Computed values

compound, symmetry, system, expt., method, remark, result
AlIn2P3, C2/m, -, -, DFT (r2SCAN), -, shortest distance from P to its first shell of neighbours 2.299 Å; longest distance from P to its first shell of neighbours 2.786 Å
Hg2BaP2, P-3m1, -, -, PET-MAD-S 1.6 (machine-learned potential), -, elastic constant C44 18.18 GPa; Poisson's ratio (Hill average) 0.291; longitudinal speed of sound in a polycrystal 3.379 km/s; transverse speed of sound in a polycrystal 1.835 km/s; elastic Debye temperature 205.9 K
Au2PdNi3Ta2, Ibam, "Ibam ordering, 50% unlike pairs", -, HISS, -, calculated band gap 0.00 eV
Sn4SiCGe4, P1, "(001) in-plane biaxial strain of +1%, no out-of-plane cell relaxation", -, GFN1-xTB (tight binding), -, "energy relative to the unstrained cell 2.551 meV/atom; mean in-plane stress, positive in tension 1.732 GPa"
Hf2CoGe, P21/m, -, -, SevenNet-0 (machine-learned potential), doubtful: it relaxed to a cell whose proportions differ from the given one's by over 8%, bulk modulus 133 GPa
Pb4HgS5, R-3m, -, -, r²SCANh, -, calculated band gap 1.20 eV
HgBeGe2As4, I-42m, -, -, optPBE-vdW, -, formation energy -0.01 eV/atom
ZrIr2Si, Cmcm, -, -, DFT-PBEsol, -, formation energy -0.97 eV/atom
ordered In0.5Ga0.375Al0.125As, P-4m2, -, -, PET-OMat-S (machine-learned potential), -, volume 26.6 Å³/atom
Sn4ReTa3W4, Amm2, -, -, PET-OMat-S (machine-learned potential), -, formation energy 0.07 eV/atom
lead iron tantalate, P4/mmm, -3.6% (110) biaxial strain, -, MS2, "not the ground state; doubtful: the run may have ended in a false, metastable or unconverged electronic or spin state", magnetic moment 0.10 μB/atom
Bi3AuO6, P2/m, -, -, WC, -, formation energy -0.99 eV/atom
SnAuSb, P213, +1% (001) biaxial strain, -, DFT (r2SCAN), -, volume 25.3 Å³/atom
Zr2C3, Cmcm, -, -, r²SCAN+rVV10, -, density of states within about 0.2 eV of the Fermi level 0.158 states/eV per atom
Te, Pm-3m, at 3 GPa, -, GW (G₀W₀@PBEsol), -, density of states within about 0.2 eV of the Fermi level 0.533 states/eV per atom; mean Fermi velocity 16.16 10⁵ m/s
germanium-III, -, +1% (001) biaxial strain, unstrained Ge (Fd-3m): hole mass = 0.3 m_e (298 K), GFN1-xTB (tight binding), -, "hole mass (harmonic mean over directions) 0.208 m_e; energy relative to the unstrained cell 1.943 meV/atom; mean in-plane stress, positive in tension 1.369 GPa"
HgNa4P2, R-3m, "uniaxial strain ∥ [0001]: +1.5%, transverse dimensions constant", -, DFT (LDA), -, electron effective mass 0.20 m_e
SeO2, P21, -, -, HSE06+D3(BJ), -, calculated smallest direct gap 4.449 eV
NaCl-type mercury sulfide, -, -, HgS (F-43m): volume = 25.05 Å³/atom (diffraction), DFT-PBEsol, -, volume 20.4 Å³/atom
Ag2HgSiS4, Pmn21, -, -, SCAN, -, calculated smallest direct gap 0.875 eV
NiPdNa2H6, P-3m1, -, -, DFT-PBEsol, -, volume 10.5 Å³/atom
UGeS, I4/mmm, -, UGeS (P4/nmm): volume = 20.11 Å³/atom (diffraction), DFT (r2SCAN), doubtful, volume 21.0 Å³/atom
NiPtCo2, Amm2, -1.5% (100) biaxial strain, -, SOGGA, -, largest spin moment on one atom 1.760 μB
BiLi2TlCl6, R-3, under 2 GPa, -, DFT (r2SCAN), -, volume 26.5 Å³/atom